Ca$_{2}$MgN$_{2}$ [C2/m, No. 12]; r²SCAN; volumetric mass density: 2.534 g/cm3; mean nearest-neighbor separation: 2.169 Å; cell parameter a: 11.36 Å; unit-cell parameter b: 4.867 Å; c-axis lattice parameter: 7.267 Å; angle β between the conventional lattice vectors a and c: 120.2 degrees
MnN [P$\bar{6}$2m, No. 189]; TPSS; density of states N(E) averaged over approximately E$_{F}$ ± 0.2 eV: 0.607 states/eV per atom; spin polarisation near the Fermi level: 60.56 %; highest spin magnetic moment among all atomic sites: 2.676 Bohr magnetons; vs observed: MnN (theta-MnN, tetragonally distorted NaCl type, I4/mmm): ordered moment 3.3 μB (for Mn, 300 K, neutron powder diffraction)